{"formula": "W2Mo2S7Se", "sg": "P3m1", "case": "+1.5% biaxial strain in the (0001) plane, other dimensions held", "xc": "PET-OMAD-S+D3(BJ) (machine-learned potential)", "lowest optical phonon at the zone centre (negative if imaginary) [cm⁻¹]": 21.60}
{"formula": "Ag1 Au1 C2 N2 S2", "sg": "Pmn2_1, no. 31", "xc": "DFT-PBEsol", "mean distance from Au to its nearest neighbour [Å]": 2.040}
{"formula": "Cu1 Hf1 Pd1", "sg": "P4/nmm, no. 129", "xc": "DFT-PBEsol", "resistivity at 300 K [μΩ cm]": 13.1}
{"formula": "Al3 Hf2 Mn1 Ti1", "sg": "P6mm, no. 183", "case": "+1% uniaxial strain parallel to [11-20]", "xc": "r2SCAN+rVV10", "remark": "doubtful", "calculated band gap [eV]": 0.00}
{"formula": "ordered Si0.5Ge0.5", "sg": "P6_3/mmc, no. 194", "xc": "WC", "energy of formation [eV per atom]": 0.29}
{"formula": "ThSi2-type yttrium disilicide", "case": "+1.5% uniaxial strain parallel to [100]", "xc": "hybrid DFT (HSE06)", "lowest optical phonon at the zone centre (negative if imaginary) [cm⁻¹]": 104.4}
{"formula": "As1 N1 O1", "sg": "Cc, no. 9", "xc": "rVV10", "volume [Å³ per atom]": 15.3}
{"formula": "Ga1 Pt5", "sg": "P-62m, no. 189", "xc": "hybrid DFT (HSE06)", "density of states within about 0.2 eV of the Fermi level [states/eV per atom]": 0.750}
{"formula": "Mn1 Ni5", "sg": "Cmmm, no. 65", "case": "[100], [010] shear strain component = +1.12%", "xc": "DFT (r2SCAN)", "density of states within about 0.2 eV of the Fermi level [states/eV per atom]": 0.669, "spin polarisation near the Fermi level [%]": -55.21, "largest spin moment on one atom [μB]": 3.617, "energy relative to the unstrained cell [meV/atom]": 0.627, "shear stress [GPa]": 1.618}
{"formula": "NbReS3Se", "sg": "P3m1", "xc": "r2SCAN+D3(BJ)", "elastic constant C13 [GPa]": 2.66, "elastic constant C33 [GPa]": 75.58, "elastic constant C44 [GPa]": 15.28, "largest spin moment on one atom [μB]": 0.442, "Poisson's ratio (Hill average)": 0.292}
{"formula": "MgSO4", "sg": "Cmcm", "xc": "DFT (r2SCAN)", "volume [Å³ per atom]": 11.6, "lab value": "volume = 10.96 Å³/atom (4 K, diffraction)"}
{"formula": "Br6 Pb1 Rb1 Tl1", "sg": "P312, no. 149", "case": "biaxially strained by +1.5% in the (11-20) plane", "xc": "DD-r2SCANH", "calculated smallest direct gap [eV]": 3.598}
{"formula": "marcasite-type FeSe2", "sg": "Pnnm", "case": "+3% biaxial strain in the (010) plane", "xc": "DFT-PBEsol", "remark": "without LO-TO splitting", "top optical phonon [cm⁻¹]": 307}
{"formula": "AgIr2Cu", "sg": "P4/mmm", "xc": "PBEsol+DMFT", "largest lasting moment of a d shell in the paramagnet [μB]": 0.017, "largest instantaneous moment of a d shell [μB]": 0.407, "mass enhancement of the quasiparticles": 1.002}
{"formula": "Ba2ZnAs2", "sg": "Ibam", "xc": "PET-MAD-S 1.6+D3(BJ) (machine-learned potential)", "volume [Å³ per atom]": 29.9, "lab value": "volume = 30.14 Å³/atom (200 K, diffraction)"}
{"formula": "ordered AlP0.25As0.25Sb0.5", "sg": "R3m, no. 160", "case": "[1-100], [11-20] shear strain component = +1.2%", "xc": "CAM-B3LYP+SOC", "calculated band gap [eV]": 3.60}